First-principles data

Within revPBE+D3, BaY2ZnO5 in Pnma is found to have a ΔH_f of -2.90 eV per atom.
γ-Si3N4 in Fd-3m, #227 was studied in HSEsol, where its ΔH_f equals -1.21 eV per atom. In experiments on it, the formation enthalpy is -776 kJ/mol, or -1.149 eV/atom (powder, oxide melt drop solution calorimetry).
paramelaconite (Cu4O3) was studied in HSE06, where its ΔH_f equals -0.62 eV per atom.
α-NbO2 was studied in SCAN, where its ΔH_f equals -2.81 eV per atom. When it is measured, the formation enthalpy is -194 kcal/mol (298 K).
Within PBEsol, Ni3Ti-type ZrPd3 is found to have a ΔH_f of -0.86 eV per atom. Experiment gives ZrPd3 (P63/mmc) a formation enthalpy of -337.6 kJ/mol (powder, direct synthesis calorimetry).
Within r²SCAN, Sc5Ge3 in P63/mcm, #193 is found to have a ΔH_f of -0.92 eV per atom.
MnPS3 in C2/m, #12 was studied in vdW-DF2, where its ΔH_f equals -0.45 eV per atom.
Within B3LYP, LiMgPO4 in Pnma is found to have a ΔH_f of -2.77 eV per atom.
TiS3 in P21/m, #11 was studied in r²SCANh, where its ΔH_f equals -1.16 eV per atom.
Cs2AgBiBr6 double perovskite was studied in PBEsol, where its ΔH_f equals -1.12 eV per atom.
Within RPBE, La4Cu6MnS10 in P-1, #2 is found to have a ΔH_f of -1.14 eV per atom.
rock-salt LiBr in Fm-3m was studied in revPBE+D3, where its ΔH_f equals -1.64 eV per atom. As measured, LiBr (Fm-3m) has a formation enthalpy of -83.9 kcal/mol (NaCl type, 298 K).
perovskite KZnF3 in Pm-3m was studied in PBE0, where its ΔH_f equals -2.72 eV per atom.
Within BEEF-vdW, Na3WO4Cl in P4/nmm, #129 is found to have a ΔH_f of -2.18 eV per atom.
C15 YbAl2 was studied in vdW-DF-cx, where its ΔH_f equals -0.45 eV per atom.
Within PBEsol, AlAs is found to have a ΔH_f of -0.44 eV per atom. As measured, it has a formation enthalpy of -28 kcal/mol, or -0.607 eV/atom.
(NH4)6Sb4(SO4)3F12 in P3, #143 was studied in BLYP (remark: it relaxed far from the starting structure), where its ΔH_f equals -1.16 eV per atom.
Within BLYP, PbBi2S4 in Pnma (remark: it relaxed far from the starting structure) is found to have a ΔH_f of -0.41 eV per atom.
Within r²SCAN+D3, Sr5Nb4O15 in P-3c1, #165 is found to have a ΔH_f of -3.25 eV per atom.
tetragonal BaWO4 was studied in LAK, where its ΔH_f equals -2.98 eV per atom. Measurements on it find a formation enthalpy of -407.7 kcal/mol (298 K).
Tl2Te in C2/c, #15 was studied in PET-OMat (a learned potential that was trained on PBE), at its own relaxed structure and not DFT's, where its ΔH_f equals -0.32 eV per atom. As measured, it has a formation enthalpy of -19.2 kcal/mol (298 K).
EuO in Fm-3m was studied in r²SCAN, where its ΔH_f equals -3.03 eV per atom. Experimentally, it has a formation enthalpy of -3.068 eV/atom (298 K).
Within revPBE, B1 MgS is found to have a ΔH_f of -1.38 eV per atom. As measured, it has a formation enthalpy of -346 kJ/mol (298.15 K).
chalcopyrite CdGeAs2 was studied in OFR2, where its ΔH_f equals -0.11 eV per atom. As measured, it has a formation enthalpy of -64.8 kJ/mol.